Simulation summary

We ran r²SCAN on RuO2 (P42/mnm) and found that its cell parameter a is 4.483 Å and its cell parameter along the c axis is 3.113 Å. Experimentally, it has a = 4.51, c = 3.11 Å (tetragonal).

When CoTiO3 (R-3) is calculated with GGA-PBE, the mean atomic volume is 10.4 Å³/atom. Experimentally, it has a volume of 10.31 Å³/atom (diffraction).

When a neutral P vacancy in β-lithium phosphate (32-site supercell) is calculated with rSCAN, the total magnetic moment per cell is 5 Bohr magnetons and the largest atomic spin magnetic moment is 1.202 Bohr magnetons.

When a neutral Cu vacancy in copper thiochromite (CuCr₂S₄) (#141) (28-site supercell) is calculated with r²SCAN, the density of states within about 0.4 eV of the Fermi energy is 0.365 states/eV per atom, the spin polarisation near the Fermi level is 68.78 %, the total magnetic moment per cell is 19.44 Bohr magnetons and the largest atomic spin magnetic moment is 2.569 Bohr magnetons.

When a Ge dopant on an Al site in Ti₄AlN₃ MAX phase (25% Ge substitution) is calculated with GGA-PBE, the cell parameter a is 3.000 Å, the cell parameter along the c axis is 23.31 Å, the average distance from the dopant site to its 12 nearest neighbors is 2.873 Å and the relative change in mean atomic volume is -0.268 %.

When a Si dopant on a Ga site (site 1 of 3) in Cu₄InGa₃O₈ (#10) (1 of 6 replaced) is calculated with rev-vdW-DF2 (remark: doubtful: it includes the strain energy of another functional's geometry), the ΔE_sub is -0.36 eV.

We ran HSE06@PBE on neutral antisite Mg on the Zn sublattice (site 2 of 2) in MgZnO₂ (#156) (32-site supercell) and found that its calculated largest energy gap near the Fermi level is 3.523 eV and its calculated ε(lowest unoccupied) − ε(highest occupied) is 3.523 eV. When Mg0.5Zn0.5O (alloy) is measured, the band gap is 4.5 eV (film).

When Mg₂PdZn(110) surface (#123) (4.5 Å thick) is calculated with revPBE, the density of states within about 0.2 eV of the Fermi energy is 0.471 states/eV per atom.

When a 2D form of ZrSnS₄ (#12) (1 layer thick) is calculated with DFT-LDA, the cleavage energy Ecl is 0.26 J/m².

We ran AM05 on the (110) surface of MnCoPdNi (Pmm2) (6.5 Å film) and found that its surface formation energy is 2.14 J/m².

We ran GGA-PBE on a neutral Cu interstitial in WMoS4 (P-6m2) (24-atom cell) and found that its calculated largest energy gap near the Fermi level is 0.616 eV and its calculated ε(lowest unoccupied) − ε(highest occupied) is 0.000 eV. Experiment gives undoped WMoS4 (alloy, P63/mmc) a band gap of 1.4 eV (photoluminescence at ambient conditions).

We ran DFT-LDA on an Al dopant on a Si site (site 4 of 5) in SnSi₅ (#164) (1 of 30 replaced) and found that its ΔE_sub is 0.38 eV.

When Al substituting for B in a sheet of BAs (1 in 16) is calculated with HSEsol (remark: doubtful: the step to a band edge, which was taken from another method's bands, may not hold here), the calculated largest energy gap near the Fermi level is 1.769 eV and the calculated ε(lowest unoccupied) − ε(highest occupied) is 1.769 eV.

We ran GGA-PBEsol on a S dopant on a F site in rutile nickel fluoride (#136) (-0.8% (001) epitaxial strain, dopant fraction 1/16) and found that its total magnetic moment per cell is 1 Bohr magnetons and its largest atomic spin magnetic moment is 1.560 Bohr magnetons.

When a (100)-oriented surface of zirconium diselenide (ZrSe₂) (#29) (6.7 Å thick) is calculated with HSE06@PBE, the calculated E_gap is 1.64 eV. In the lab, bulk ZrSe2 (P-3m1) shows a band gap of 1.2 eV.

When MgZnGaAl₃O₈ (#160) is calculated with GGA-PBEsol, the ΔHf is -2.67 eV atom⁻¹.

When a film with its surfaces parallel to the (010) planes of iron tetraboride (FeB₄) (ca. 8 Å thick, outermost boron exchanged for carbon) is calculated with GGA-PBE (remark: doubtful), the density of states within about 0.2 eV of the Fermi energy is 0.351 states/eV per atom.

We ran r²SCAN on Ge₅Si₂C₅ (#6) and found that its mean atomic volume is 13.2 Å³/atom.

When the (11-20) surface of NiFe (R-3m) (8.7 Å film) is calculated with GGA-PBEsol, the mean nearest-neighbour (NN) spacing is 2.406 Å, the separation of the film's two opposite outermost atomic planes is 7.365 Å and the minimum atomic pair distance r_min is 2.372 Å.

We ran GGA-PBEsol on the (010) surface of orthorhombic InS (Pnnm) (16.0 Å film) and found that its calculated E_gap is 0.00 eV. Experimentally, bulk InS (orthorhombic, Pnnm) has a band gap of 1.9 eV.

When Ba₄HgCdSn₂ (#166) is calculated with GGA-PBE, the cell parameter a is 6.000 Å, the cell parameter along the c axis is 29.41 Å, the mass per unit volume is 5.975 g/cc, the mean nearest-neighbour (NN) spacing is 3.665 Å and the minimum atomic pair distance r_min is 3.658 Å.

We ran PBE+D3(BJ) on TaSnS4 (P2/m) and found that its average interlayer distance d is 5.639 Å.

We ran SCC-DFTB (tight binding) on the (0001) surface of hcp Ag (P63/mmc) (12.0 Å film) and found that its surface formation energy is 1.08 J/m². Experiment gives Ag (Fm-3m) a mean surface energy of 1.14 J/m² (crystal-vapour).

We ran GGA-PBE on a Si dopant on a P site (5-fold site) in γ-triphosphorus pentanitride (1 of 12 replaced) (remark: doubtful: the k-points may have missed a band edge, or a crossing of bands) and found that its calculated largest energy gap near the Fermi level is 2.650 eV. Experiment gives P3N5 (amorphous) an optical gap of 5.1 eV (film, approximate value).